Simulation summary

compound  space group  system  method  remark  result  measured
La3Ti2O7  I4/mmm  (102) surface, ending in TiO2 over La  r2SCAN  -  directionally averaged tensile surface stress 0.5 N/m  -
Ba₂SrTeO₆  R3̄  antisite Sr on the Ba sublattice, at the allowed chemical potentials that minimize its formation energy  r2SCAN with HSE06 band edges  further charges may be stable  defect formation energy at mid-gap 0.18 eV  -
Co₂GaGe₂(101̄0) surface  P3̄m1  half a layer of Ga termination above CoGe  r2SCAN  -  directionally averaged tensile surface stress 2.2 N/m  -
Sn2TeS3  C2/m  N on S's site, site 4i at 0.03 0 0.83, in the growth that favours it most  r2SCAN+rVV10 with HSE06 band edges  -  defect formation energy at mid-gap 2.71 eV  -
tetragonal CrB(112) surface  -  B termination above Cr  r2SCAN  -  surface energy 2.96 J m⁻²  -
SrAl₂SiO₃N₂(010) surface  P2₁2₁2₁  N (out of AlN) termination above Al (out of AlN), Sr, O, AlON, SiO, SiO, AlON, O, Sr, AlN, AlN and Sr, from the bulk band edges  HSE06  -  VBM depth below vacuum 6.41 eV  -
La6PtAg5  Cmmm  (010) surface, ending in Ag over Ag and 2 La  r2SCAN  -  directionally averaged tensile surface stress 1.4 N/m  -
Hg₃BeS₄(001) surface  I4̄2m  half a layer of Hg termination above 2 S  r2SCAN  -  surface energy 0.29 J m⁻²  -
β-Si₃N₄  -  Ag substitutional on Si  DD-RSH-CAM  -  transition level ε(-2/-3) measured from the VBM 3.84 eV; transition level ε(-2/-3) measured down from the CBM 3.08 eV  -
Na3AsS3  P213  F on S's site  r2SCAN with HSE06 band edges  -  number of singly occupied orbitals in the +1 charge state 0.00; number of singly occupied orbitals in the 0 charge state 1; number of singly occupied orbitals in the -1 charge state 0.00  -
Ca₂I₃Cl  C2/m  -  r2SCAN+rVV10  -  atomic volume 38.2 Å3/atom  -
Bi₂MgSe₄  R3̄m  Li substitutional on Mg  HSE06  -  transition level ε(0/-1) measured from the VBM 0.00 eV; transition level ε(0/-1) measured down from the CBM 1.20 eV  -
RbReO₄(112) surface  I4₁/a  O termination above O and O  r2SCAN  -  surface energy 0.20 J m⁻²  -
CsSbClF₃(100) surface  I4̄2m  2 F termination above Sb₂Cl, half a layer of F, half a layer of F and Cs₄Cl₂, from the bulk band edges  HSE06  -  VBM depth below vacuum 8.03 eV  -
BaSc₂Si₃O₁₀  P2₁/m  neutral O-site vacancy, Wyckoff 4f, x = 0.46, y = 0.14, z = 0.17, oxygen-rich growth conditions  r2SCAN  -  defect formation energy 5.56 eV  -
ZnSnBi2  I-42d  (101) surface, ending in half a plane of Zn over Bi  r2SCAN+rVV10  -  E_vac − EF 3.99 eV  -
Mo0.75W0.25Se2  P63/mmc  random alloy  HSE06  -  calculated electronic band gap Eg with SOC included 1.40 eV; calculated smallest direct gap 1.84 eV; calculated bowing parameter b of the energy gap 0.01 eV  -
BaSm₂PtO₅(001) surface  P4/mbm  half a layer of O termination above Sm₂O, from the bulk band edges  r2SCAN  4f levels left out  VBM depth below vacuum 5.54 eV  -
LaNbO₄  I4₁/a  -  r2SCAN with HSE06 band edges  -  p-type pinning energy E_pin(p) − E_VBM 1.26 eV  -
CeCr₂Al₂₀(111) surface  Fd3̄m  Ce termination above 3 Al  r2SCAN  -  E_vac − EF 3.67 eV  -
Cd₇ZnTe₈  F4̄3m  Te-site vacancy, 16e position (0.38, 0.38, 0.38), grown under conditions most conducive to this defect  r2SCAN+rVV10 with HSE06 band edges  further charges may be stable  ΔEf(q = +2) with the Fermi energy at the VBM 0.30 eV; ΔEf(q = +1) with the Fermi energy at the VBM 1.50 eV; ΔEf(q = 0) with the Fermi energy at the VBM 1.77 eV  -
perovskite YGaO₃  Pnma  Mg substitutional on Y  HSE06  -  transition level ε(0/-1) measured from the VBM 0.73 eV; transition level ε(0/-1) measured down from the CBM 5.08 eV  -
HfO2  Pca21  Sc on Hf's site next to Si on Hf's site  PBE0  -  complex binding energy for Sc_Hf⁻¹ + Si_Hf⁺¹ → (Sc_Hf-Si_Hf)⁰ (positive = bound) 0.38 eV; complex binding energy for Sc_Hf⁻¹ + Si_Hf⁰ → (Sc_Hf-Si_Hf)⁻¹ (positive = bound) 0.17 eV; complex binding energy for Sc_Hf⁻¹ + Si_Hf⁻¹ → (Sc_Hf-Si_Hf)⁻² (positive = bound) 0.10 eV; complex binding energy for Sc_Hf⁻¹ + Si_Hf⁻² → (Sc_Hf-Si_Hf)⁻³ (positive = bound) -0.10 eV  -
Sc₄ZrN₅(010) surface  Immm  Sc₄ZrN₅ termination above Sc₄ZrN₅  r2SCAN  -  perpendicular relaxation of the outermost nitrogen atoms away from the slab's central plane -0.03 Å; perpendicular relaxation of the outermost scandium atoms away from the slab's central plane -0.07 Å; perpendicular relaxation of the outermost zirconium atoms away from the slab's central plane -0.12 Å  -
baddeleyite (ZrO₂)  -  pair made of an O-site vacancy and an O-site vacancy  r2SCAN  -  transition level ε(+4/+3) measured from the VBM 2.45 eV; transition level ε(+3/+2) measured from the VBM 2.74 eV; transition level ε(+2/+1) measured from the VBM 3.02 eV; transition level ε(+1/0) measured from the VBM 3.37 eV; transition level ε(0/-1) measured from the VBM 3.95 eV; transition level ε(-1/-2) measured from the VBM 4.16 eV  -
Y2MnCrO6  P21/c  (010) surface, ending in 2 O over Y, pattern: 2 of 2 that end so, from the bulk band edges  r2SCAN+U  -  conduction band minimum below the vacuum level 4.06 eV  -
LaF₃(101̄0) surface  P6₃cm  F termination above LaF, F and LaF₃, from the bulk band edges  HSE06  -  VBM depth below vacuum 9.18 eV  LaF3 (P-3c1): ionisation energy 11.7 eV (film, ultraviolet photoemission threshold)
hexagonal La₂O₃  P3̄m1  pair made of a Ge substitutional on La and a Hf substitutional on La  r2SCAN  the host may rearrange around Ge_La–Hf_La(0)  complex binding energy for Ge_La⁻¹ + Hf_La⁺¹ → (Ge_La-Hf_La)⁰ (positive = bound) 0.58 eV  -
SrP₂O₆(011) surface  P2₁/c  half a layer of O termination above O, PO, half a layer of O and O  r2SCAN  -  surface energy 0.63 J m⁻²  -
τ-Co₂₃B₆  -  dilute Ta substitutional on Co  r2SCAN  with a chemical potential of 0.0 eV for the replaced atom  ΔH_sol (elemental solute reference) -1.80 eV  -
anhydrite (CaSO4)  Cmcm  Ca vacancy  r2SCAN with HSE06 band edges  further charges may be stable  zero-phonon energy for electron capture at a centre of charge -1 5.48 eV; Franck–Condon relaxation energy on electron trapping by the -1 charge state 1.40 eV; ⟨ħω⟩ (e⁻ capture, initial q = -1) 80 meV; lower limit on the Huang–Rhys factor for electron capture by a center of charge -1 17.5; classical barrier for electron capture by multiphonon emission at a center of charge -1 2.97 eV; emission peak energy for radiative electron capture in charge state -1 4.08 eV  -
SbOF₃  Immm  -  r2SCAN+rVV10  -  energy above the convex hull 37 meV atom⁻¹; cohesive energy Ec 3.80 eV atom⁻¹; density 5.21 g/cc; formation energy with SOC -2.134 eV atom⁻¹  -